First-principles data

| formula | space group | system | method | volume [Å³ per atom] | measured |
|---|---|---|---|---|---|
| monoclinic La₄IrRh₃Au₂ | Cm, no. 8 | - | r²SCAN | 23.2 | - |
| monoclinic AgCd₂GaSe₄ | Cm, no. 8 | +2% equibiaxial strain in (010) | PBEsol | 26.8 | - |
| orthorhombic Ba₂SrY₃Ag₃In₃ | Imm2, no. 44 | - | HSE06 | 30.1 | - |
| tetragonal AgZnNbO₄ | I4̄, no. 82 | - | MS-B86bl | 17.2 | - |
| rhombohedral graphite (C) | - | ε_[11̄00] = +1.2%, uniaxial | r²SCAN+rVV10 | 8.8 | unstrained C (R-3m): volume = 8.74 Å³/atom (diffraction) |
| VMoNi8 | P4/m | - | PET-OMat-S (machine-learned potential) | 11.4 | - |
| tetragonal BaSrMnZn₂As₂O₂ | I4mm, no. 107 | -0.5% equibiaxial strain in (001) | PBEsol | 17.8 | - |
| rock-salt ScN | - | - | r²SCAN | 11.4 | volume = 11.39 Å³/atom (diffraction) |
| trigonal Ti₃VC₂P₂ | P3̄m1, no. 164 | - | PET-OMat-S (machine-learned potential) | 12.2 | - |
| triclinic C₅H₉NO₃S | P1, no. 1 | - | r²SCAN+D3(BJ) | 9.0 | volume = 9.70 Å³/atom (298 K, diffraction) |
| Sc2S2Se | Immm | - | SCAN+rVV10 | 22.6 | - |
| Co3Pd | P-6m2 | - | PBEsol | 11.6 | - |
| NiCu3Al | I4mm | - | PBEsol | 11.6 | - |
| monoclinic Ti₆TaAl₅ | P2/m, no. 10 | - | PBEsol | 16.0 | - |
| monoclinic Pd₂AgSn₆ | C2/m, no. 12 | - | SevenNet-l3i5 (machine-learned potential) | 23.5 | - |
| orthorhombic Sb₄N₆S | Pnnm, no. 58 | - | SevenNet-0 (machine-learned potential) | 21.5 | - |
| rhombohedral Na₃VTe₄ | R3m, no. 160 | P = 3 GPa | HSE06 | 27.4 | - |
| Sn3Si6C | Imm2 | - | PBEsol | 21.5 | - |
| rhombohedral ordered Ga₀.₇₅Al₀.₂₅P₀.₆₂₅Sb₀.₃₇₅ | R3m, no. 160 | -0.8% equibiaxial strain in (112̄0) | PET-OMAD-S (machine-learned potential) | 22.9 | - |
| cubic Ba₂WGaO₆ | Fm3̄m, no. 225 | - | LDA | 12.5 | - |
| monoclinic CdSnSTe | Pm, no. 6 | - | PET-OMat-S (machine-learned potential) | 29.4 | - |
| hexagonal Ni₃Sb | P6₃/mmc, no. 194 | P = 5 GPa | r²SCAN | 12.2 | Ni3Sb (Pmmn) at ambient pressure: volume = 13.02 Å³/atom (diffraction) |
| orthorhombic InVO₄ | - | - | PBEsol | 13.6 | volume = 13.53 Å³/atom (diffraction) |
| trigonal HfTi₂C₂ | P3m1, no. 156 | P = 5 GPa | PET-OMat-S (machine-learned potential) | 13.0 | - |